Task: estimate the MACE-MPA-0 (machine-learned potential) result for tetragonal BaCaRuO₄ (space group I4mm).
Answer: min. optical phonon freq. at Γ (imag. as negative) -74.38 cm^-1

Task: estimate the GFN1-xTB (tight binding) result for tetragonal Si$_{9}$Sn (space group I$\bar{4}$m2).
Answer: calculated energy band gap 0.33 eV

Task: estimate the PET-OMat-S (machine-learned potential) result for wurtzite BiIn (remark: without LO-TO splitting).
Answer: highest optical phonon frequency at Γ 135 cm^-1

Q: What does PBEsol+D3(BJ) give for trigonal C$_{5}$GeSi$_{4}$Sn$_{2}$ (space group P3m1)?
A: The density of states within about 0.4 eV of the Fermi energy is 0.131 states/eV per atom.

Task: estimate the PBEsol result for tetragonal Al$_{2}$Pt (space group P4/mmm).
Answer: mean atomic volume 17.5 Å³ per atom
In the lab, Al2Pt (Fm-3m) shows a volume of 17.20 Å³/atom (diffraction).

Task: estimate the SevenNet-l3i5 (machine-learned potential) result for tetragonal GeO$_{4}$Zr (space group P$\bar{4}$m2).
Answer: mean atomic volume 11.2 Å³ per atom
Experiment gives GeO4Zr (I41/a) a volume of 10.41 Å³/atom (diffraction).

Task: estimate the PET-OMat-S (machine-learned potential) result for Pb3C2Ge (space group Cm).
Answer: bulk elastic modulus 58 GPa

Q: What does r2SCAN give for trigonal C$_{2}$SbTa (space group P3m1)?
A: The calculated energy band gap is 0.00 eV.

Q: What does PET-MAD-S 1.6 (machine-learned potential) give for tetragonal F$_{4}$RbSc (space group P4/mbm)?
A: The min. optical phonon freq. at Γ (imag. as negative) is -72.87 cm^-1.

Task: estimate the PBE0@PBE result for periclase (MgO).
Answer: calculated smallest direct gap 6.915 eV
Experimentally, it has a band gap of 7.6 eV.

Q: What does HSEsol give for Sc3InAl2N6 (space group P3m1) (at 6 GPa)?
A: The calculated smallest direct gap is 2.439 eV.

Q: What does r2SCAN give for cubic Hf$_{2}$O$_{7}$Sb$_{2}$ (space group Fd$\bar{3}$m)?
A: The harmonic mean of the directional hole effective masses is 1.777 m₀.

Q: What does PBE give for orthorhombic HfSi$_{4}$Ti (space group F222)?
A: The density of states within about 0.2 eV of the Fermi energy is 0.346 states/eV per atom.

Task: estimate the MACE-MPA-0 (machine-learned potential) result for cubic perovskite AlGdO$_{3}$.
Answer: E$_{f}$ -3.36 eV per atom
Experiment gives AlGdO3 (perovskite, Pnma) a formation enthalpy of -1785 kJ/mol (298 K).

Q: What does RPBE give for alpha-AlLiO$_{2}$ (space group R$\bar{3}$m) (uniaxial strain ∥ [0001]: -1.5%)?
A: The static dielectric constant is 12.8.

Task: estimate the PBE result for orthorhombic AuGe$_{2}$Ni (space group Pmn2$_{1}$) (remark: doubtful).
Answer: calculated energy band gap 0.00 eV